Simulation summary

With r2SCAN, we obtain for Ti5TaAl2C4 in P-3m1 a ΔHf of -0.90 eV/atom.
Calculations on Mn2AlGe in I4mm (+2% axial strain in the [110] direction) with optPBE-vdW yield a ⟨vF⟩ of 1.810 10⁵ m/s, a strain energy per atom of 3.649 meV atom⁻¹ and a uniaxial stress (tension positive) of 4.412 GPa.
Calculations on PbSe2 in I4/mcm with PBEsol yield a frequency of the lowest Γ-point optical mode (negative values denote imaginary frequencies) of -47.66 cm^-1.
Calculations on Ni5Sn in R32 with MACE-MPA-0 (machine-learned potential) yield a polycrystalline shear modulus in the Voigt-Reuss-Hill approximation of 61.90 GPa, a Young's modulus (Voigt–Reuss–Hill average) of 165.8 GPa, a C11 of 265.5 GPa, a C12 of 150.3 GPa, a C13 of 104.8 GPa and a C33 of 293.9 GPa.
Calculations on AcBr2I in Cmcm (+2% axial strain in the [010] direction) with r2SCAN yield a calculated minimum vertical band gap of 3.424 eV.
Calculations on tetradymite-type Sb2SeTe2 (pressurized to 1 GPa) with r2SCAN+D3(BJ) yield a frequency of the lowest Γ-point optical mode (negative values denote imaginary frequencies) of 47.11 cm^-1.
With r2SCAN, we obtain for Mg2SeS in P-4m2 (m/n superlattice, m = 2, n = 2) a mean phonon thermal conductivity κph at a temperature of 300 K of 15.89 W m-1 K-1, an in-plane (⊥ c) lattice thermal conductivity at room temperature of 18.21 W m-1 K-1, a c-axis component of the lattice thermal conductivity tensor at room temperature of 11.24 W m-1 K-1 and an isotopically pure lattice thermal conductivity κ_pure at room temperature, averaged over x, y and z of 16.86 W m-1 K-1.
With PET-OMAD-S+D3(BJ) (machine-learned potential), we obtain for ZrCl4 in I-42m a frequency of the lowest Γ-point optical mode (negative values denote imaginary frequencies) of 71.54 cm^-1.
Calculations on AgTl2AsTe2 in I-4m2 with PET-MAD-S 1.6 (machine-learned potential) yield a polycrystalline shear modulus in the Voigt-Reuss-Hill approximation of 11.76 GPa, a Young's modulus (Voigt–Reuss–Hill average) of 32.30 GPa, a C11 of 62.91 GPa, a C12 of 26.40 GPa, a C13 of 38.35 GPa and a C33 of 52.64 GPa.
With DD-r2SCANH, we obtain for HfZr2GeO8 in I-42m a calculated band gap of 6.58 eV.
Calculations on NbSiSb in P4/nmm with mBEEF yield a mean density of states in a window of roughly ±0.2 eV centred on EF of 0.150 states/eV per atom.
With LDA, we obtain for PbSbO2F in P2_1/m (remark: doubtful) a me* of 0.91 mₑ.
With r2SCAN, we obtain for SrCd2As2O8 in R-3 a ρ_calc of 5.912 g/cc, an average distance from each atom to its closest neighbor of 1.854 Å, a unit cell dimension a of 5.373 Å, a c-axis length of 19.89 Å and an average distance d_avg from Cd to the 6 nearest atoms of 2.374 Å.
With r2SCAN, we obtain for CsHS in P2_1/m a frequency of the lowest Γ-point optical mode (negative values denote imaginary frequencies) of 21.76 cm^-1, a direction-averaged optical dielectric constant of 2.689 and an orientationally averaged refractive index in the long-wavelength limit of 1.640.
With rev-vdW-DF2, we obtain for orthorhombic SiSe2 (pressurized to 0.5 GPa) (remark: without LO-TO splitting) a highest Γ-point phonon frequency of 485 cm^-1. When SiSe2 (bulk chain structure of edge-sharing tetrahedra, Ibam) at ambient pressure is measured, the highest zone-centre phonon is 515 cm⁻¹ (Raman).
Calculations on Ta2VMo in Fm-3m with TPSS yield a volume of 16.2 Å³/atom.